Calculated properties

When the (100) surface plane of cubic Ca6 Hf1 O8 in Fm$\bar{3}$m is calculated with the study of adsorption in HSE06 (starting from r2SCAN's structures), the adsorption energy of F by HSE06 is -1.08 eV.
When orthorhombic Si5 Y3 in Fdd2 is calculated with DFT-r2SCAN, the density is 4.19 g/cm³, the energy above competing phases is 7 meV/atom, the cohesive energy is 5.18 eV/atom and the states at Fermi level is 0.39 per eV per atom.
When hexagonal As1 Pt1 Y1 in P6$_3$/mmc is calculated with DFT-r2SCAN, the shear modulus is 49 GPa and the Young's modulus is 129 GPa.
We ran r2SCAN, against HSE06's band edges on a Fe-for-Ge substitution in orthorhombic Ge1 O8 Ti3 in C222 and found that its defect's donor level, below the conduction-band bottom is 2.40 eV.
We ran DFT-r2SCAN on orthorhombic Co(H$_2$PO$_2$)Cl·H$_2$O in Pbca and found that its barrier to sliding is 7.01 meV/Å² and its barrier to sliding, at the harder gap if there are two is 7.01 meV/Å².
We ran DFT-r2SCAN on the (110) surface of WBe12 in I4/mmm (remark: on (110), nearest to Be) and found that its barrier to splitting gaseous H2 in r2SCAN is 0.061 eV.
When fergusonite gadolinium niobate is calculated with DFT-r2SCAN (remark: without LO-TO splitting), the highest zone-center phonon is 807 cm-1.
When the (01$\bar{1}$2) surface plane of rhombohedral N8 Sc5 Zr3 in R$\bar{3}$m is calculated with DFT-r2SCAN (remark: on the Sc3ZrN4 side of (01−12), with the saddle 0.10 eV below the gas), the barrier to splitting gaseous NH3 in r2SCAN is 0.00 eV.
We ran DFT-r2SCAN on the (110) surface plane of B2 TaRu and found that its surface energy is 2.08 J/m2.
When monoclinic Co1 F48 Ge3 S8 in C2/m is calculated with r2SCAN+rVV10, the shear modulus is 6 GPa and the Young's modulus is 16 GPa.
When hexagonal Ho1 In1 O3 in P6$_3$cm is calculated with DFT-r2SCAN (remark: 4f moments left out), the magnetic moment is 0.00 μB/atom.
We ran r2SCAN+rVV10 on orthorhombic B1 Os1 Ta1 in Pmma and found that its calculated band gap is 0.00 eV.
Experiment gives Sb2Te3 (R-3m) a volume of 31.24 Å³/atom (diffraction). When rhombohedral antimony telluride is calculated with r2SCAN+rVV10, the volume is 33.0 Å³/atom.
When SrZn2O3 in Pmn21 is calculated with DFT-HSE06, the magnetic moment is 0.00 μB/atom.
When trigonal Bi2 Ca1 Mg2 in P$\bar{3}$m1 is calculated with the study of doping limits (r2SCAN, against HSE06's band edges), the n-type doping limit below the conduction-band bottom is -0.12 eV and the p-type doping limit above the valence-band top is -0.50 eV.
When triclinic O10 Pb4 Ti1 in P$\bar{1}$ is calculated with DFT-r2SCAN, the volume is 13.2 Å³/atom.
When orthorhombic dysprosium aluminate in Pnma is calculated with a learned potential, on slabs that it relaxed and DFT didn't, the mean surface energy of the equilibrium shape, from slabs that a learned potential relaxed and DFT didn't is 1.76 J/m², the share of the equilibrium shape on its main form of face, from slabs that a learned potential relaxed and DFT didn't is 51 %, the flatness of the equilibrium shape, from slabs that a learned potential relaxed and DFT didn't is 1.02, the elongation of the equilibrium shape, from slabs that a learned potential relaxed and DFT didn't is 1.05 and the sphericity of the equilibrium shape, from slabs that a learned potential relaxed and DFT didn't is 0.939.
When the (10-17) surface of Y2SiTe in R-3m is calculated with DFT-r2SCAN, the surface energy is 0.83 J/m2.
We ran DFT-HSE06 on monoclinic Mg2 Mn1 O6 W1 in P2$_1$/c and found that its calculated least direct gap is 2.70 eV.
We ran DFT-r2SCAN on the (001) surface plane of tetragonal Ge1 Sc1 Ta1 in P4/nmm and found that its surface energy is 1.10 J/m2.
We ran a search for surface states (r2SCAN) on orthorhombic Ga2 Ge1 N4 Zn1 in Pmn2$_1$ and found that its calculated part of the gap that surface states fill is 0.15 eV, its calculated reach of filled surface states into the gap is 0.12 eV and its calculated reach of empty surface states into the gap is 0.03 eV.
We ran r2SCAN+U+rVV10 on Ba2NiWO6 in Fm-3m and found that its shear modulus is 81 GPa and its Young's modulus is 206 GPa.
When InGa3N4 in P-43m is calculated with HSE06 with spin-orbit coupling where it matters, at 300 K, the density-of-states mass of the electrons in HSE06 is 0.16 mₑ.
We ran DFT-r2SCAN on the (201) surface of CaAl4S7 in Pmn21 (remark: perhaps lowered by a distortion) and found that its surface energy is 0.54 J/m2.
When monoclinic C4 Nb3 Ta2 in C2/m is calculated with DFT-r2SCAN, the bulk modulus is 262 GPa.
When monoclinic Lu2 O4 Pd1 in P2$_1$/c is calculated with DFT-HSE06, the calculated least direct gap is 3.29 eV.
We ran DFT-r2SCAN on monoclinic F7 Sb2 in P2$_1$/m and found that its shear modulus is 10 GPa and its Young's modulus is 26 GPa.
When monoclinic F8 Mn3 Tl2 in C2/m is calculated with r2SCAN+U+rVV10, the volume is 17.3 Å³/atom.
We ran DFT-r2SCAN on the (010) surface plane of monoclinic Cd1 Cu2 S3 Si1 Te1 in Cm and found that its surface energy is 0.48 J/m2.
We ran HSEsol on triclinic Cr1 Pb7 Sn8 Te16 in P1 and found that its magnetic moment is 0.13 μB/atom.
We ran PBE0 on triclinic O32 Sb1 Zr15 in P1 and found that its volume is 11.8 Å³/atom.
We ran DFT-HSE06 on a neutral O vacancy in orthorhombic lanthanum yttrium oxide in Ibca and found that its change of the net moment by a vacancy is 0.00 μB.